Computed values

According to r2SCAN, monoclinic Cd₂Zn₄S₃Te₃ (space group Cm) (under biaxial strain of +2% in the (001) plane) has an atomic volume of 26.2 Å^3/atom.

According to PET-OMat-S (machine-learned potential), orthorhombic Si₅C₃Ge₂ (space group Imm2) (+3% biaxial strain parallel to (001), zero out-of-plane strain) has a strain energy of 21.60 meV per atom and a direction-averaged in-plane stress σip (positive for tension) of 7.734 GPa.

At the r2SCAN level, rhombohedral KLaO₂ (space group R-3m) shows an atomic volume of 18.6 Å^3/atom. As measured, it has a volume of 18.49 Å³/atom (diffraction).

According to PBE, tetragonal ordered Zr₀.₅Ti₀.₅S₂ (space group P4/nbm) (remark: doubtful: the gap is so narrow that the bands may be inverted) has a mh* (harmonic average over directions) of 1.224 m_0.